Computed values

[PET-MAD-S 1.6 (machine-learned potential)] calcite-type scandium borate, at 1.5 GPa: atomic volume = 9.9 Å^3/atom [experiment: ScBO3 (R-3c) at ambient pressure: volume = 9.93 Å³/atom (diffraction)]
[PET-MAD-S 1.6 (machine-learned potential)] zinc-blende boron phosphide (F-43m, no. 216), -0.5% uniaxial strain along [110]: average κ_L at 300 K = 473.0 W/m-K, mean phonon thermal conductivity κ_ph at 300 K, excluding phonon-isotope scattering = 521.9 W/m-K [experiment: unstrained BP (zincblende, F-43m): thermal conductivity = 4.6 W/(cm K)]
[DFT-PBEsol] ZrGeC2 (R3m, no. 160): lowest optical phonon frequency at Γ (imaginary shown as negative) = 96.86 cm⁻¹, average κ_L at 300 K = 65.75 W/m-K, phonon thermal conductivity perpendicular to the c-axis at 300 K = 79.18 W/m-K, c-axis component of the lattice thermal conductivity tensor at 300 K = 38.89 W/m-K, mean phonon thermal conductivity κ_ph at 300 K, excluding phonon-isotope scattering = 90.23 W/m-K
[PET-OMAD-S (machine-learned potential)] baddeleyite (zirconia), at 3 GPa: VRH shear modulus G = 93.93 GPa, Hill-averaged Young's modulus = 236.2 GPa, Poisson's ratio (Hill) = 0.257, v_L (polycrystal) = 6.911 km s⁻¹, transverse acoustic velocity v_T in polycrystalline form = 3.950 km s⁻¹, Debye temperature Θ_D from the average sound velocity = 581.8 K [experiment: ZrO2 (monoclinic, P21/c) at ambient pressure: shear modulus = 96.3 GPa (polycrystal, 298 K), Young's modulus = 240 GPa (ceramic), Poisson's ratio = 0.3 (ceramic); ZrO2 (phase not stated) at ambient pressure: longitudinal speed of sound = 7020 m/s (ceramic, sample density 5.70 g/cm3), transverse speed of sound = 3660 m/s, or 3.66 km/s (ceramic, sample density 5.70 g/cm3)]
[DFT-PBEsol] AlAg (R-3m, no. 166), on the lattice of AlCu: mean NN distance = 2.579 Å, average distance from the Ag site to its 12 nearest neighbors = 2.663 Å
[PET-MAD-S 1.6 (machine-learned potential)] antifluorite rubidium selenide, +2.4% biaxial strain in the (001) plane: atomic volume = 44.6 Å^3/atom [experiment: unstrained Rb2Se (Fm-3m): volume = 42.97 Å³/atom (diffraction)]
[PET-OMat-S (machine-learned potential)] Ti2NbCN2 (I4mm, no. 107): atomic volume = 10.4 Å^3/atom
[EAM (force field)] PtCuAl4 (I422): atomic volume = 16.2 Å^3/atom
[DFT-PBEsol] Zr2RuN (P63/mmc): formation energy from the elements = -1.02 eV atom⁻¹
[DFT-r2SCAN] CsCl-type ruthenium monosilicide: atomic volume = 12.3 Å^3/atom
[PET-OMAD-S (machine-learned potential)] InAl3As4 (R3m, no. 160): atomic volume = 24.2 Å^3/atom
[DFT-PBEsol] Nowotny–Juza lithium zinc nitride: calculated band gap = 0.68 eV [experiment: band gap = 1.98 eV (photoacoustic spectroscopy)]
[DFT-PBEsol] AlBN2 (R3m), +0.5% uniaxial strain along [0001] (remark: doubtful): c-axis component of the lattice thermal conductivity tensor at 300 K = 39.24 W/m-K
[DFT-PBEsol] alpha-rhombohedral boron, at 2.5 GPa (remark: without LO-TO splitting): highest optical phonon frequency at Γ = 1199 cm⁻¹
[DFT-PBEsol] hcp hafnium (P6_3/mmc, no. 194) (remark: doubtful): average band velocity magnitude at E_F = 3.696 10⁵ m/s
[DFT-PBE] NiAs-type PtSb (P63/mmc): density of states within about 0.2 eV of the Fermi energy = 0.442 states/eV per atom, average band velocity magnitude at E_F = 8.045 10⁵ m/s
[DFT-r2SCAN] ZrHf3N4 (Pm-3m, no. 221): Poisson's ratio (Hill) = 0.253, v_L (polycrystal) = 6.410 km s⁻¹, transverse acoustic velocity v_T in polycrystalline form = 3.684 km s⁻¹, Debye temperature Θ_D from the average sound velocity = 536.6 K
[DFT-PBEsol] Ga3BP4 (P-43m): formation energy from the elements = -0.28 eV atom⁻¹
[MACE-MPA-0 (machine-learned potential)] AlB2-type hafnium diboride, +4.5% shear strain between [1-100] and [11-20]: E_strained − E_unstrained = 14.83 meV atom⁻¹, σ_shear = 10.57 GPa
[PBE+D3] CsCl-type LiAg (Pm-3m) (remark: doubtful): average band velocity magnitude at E_F = 8.940 10⁵ m/s
[WC+SOC] cadmium telluride: calculated direct band gap = 0.321 eV [experiment: band gap = 1.5 eV (bulk)]
[RPBE] TaVN (P3m1, no. 156): formation energy from the elements = -0.73 eV atom⁻¹
[DFT-PBEsol] CoNiGe2 (P4/mmm, no. 123), on the lattice of CoNiSi2: phonon resistivity ρ_ph perpendicular to c at T = 300 K = 21.07 μΩ cm, phonon-limited resistivity along the c axis at 300 K = 23.05 μΩ cm, electron-phonon mass enhancement parameter λ = 0.763, mean free path of electrons at 300 K = 5.004 nm
[TPSS] silicon carbide (Cmmm, no. 65) (remark: doubtful: it includes the strain energy of another functional's geometry): formation energy from the elements = 0.21 eV atom⁻¹ [experiment: SiC (β, cubic, F-43m): formation enthalpy = -65 kJ/mol (298 K)]